[optB88-vdW] rock salt sodium fluoride: theoretical minimum direct energy gap = 6.263 eV [measured: band gap 11.5 eV]
[DFT (LDA)] lead zirconate [#38], biaxially strained by +2% in the (001) plane: theoretical minimum direct energy gap = 2.699 eV
[DFT-PBEsol] Y2Ga3N5 [R-3m]: theoretical minimum direct energy gap = 1.690 eV
[HSE06@PBE] ZnMgO₂ [#8]: theoretical minimum direct energy gap = 3.711 eV [measured: ZnMgO2 (alloy, P63mc): band gap 4.5 eV (film)]
[HSE06@PBE] β-NaS [P63/mmc]: theoretical minimum direct energy gap = 2.352 eV
[HSE06@PBE] wurtzite boron phosphide, biaxially strained by -2% in the (0001) plane: theoretical minimum direct energy gap = 3.687 eV [measured: BP (F-43m): smallest direct gap 4.25 eV (film, photo- and electroreflectance)]
[HSE06@PBE] HgZn5S6 [Pm]: theoretical minimum direct energy gap = 2.419 eV
[mBJ] CuPt-ordered GaInP₂ [#160], biaxially strained by +1.5% in the (0001) plane: theoretical minimum direct energy gap = 1.387 eV [measured: unstrained Ga0.5In0.5P (CuPt-ordered, R3m): band gap 1.85 eV (298 K, ordered alloy, smallest gap observed)]
[GW (G₀W₀@PBEsol)] PtTiSi [#216], -0.5% [001] uniaxial strain: theoretical minimum direct energy gap = 2.284 eV
[DFT-PBEsol] CaZn2O3 [C2]: theoretical minimum direct energy gap = 1.648 eV
[HSE06@PBE] TaLi₂SbO₆ [#146], shear strain of +4.5% between the [0001] and [112̄0] directions: theoretical minimum direct energy gap = 5.208 eV
[DFT (LDA)] GeSi4C5 [R3m], +3% biaxial strain in the (0001) plane, other dimensions held: theoretical minimum direct energy gap = 3.050 eV